formula, symmetry, measured, theory, volume [A^3/atom]
triclinic CdHg₂SeO₆, No. 2, volume 15.30 Å³/atom (diffraction), PBEsol, 15.4